At the r2SCAN+SOC level, a sheet of TiSe2 shows a density of states within about 0.2 eV of the Fermi level of 0.266 states/eV per atom. In experiments on unstrained SiO2 (P3221), the volume is 12.55 Å³/atom (diffraction). At the PET-OMAD-S (machine-learned potential) level, silica (space group P2_1/c, no. 14) (biaxial ε∥ = -2.25%, (100) plane) (remark: doubtful) shows a volume of 16 Å³/atom.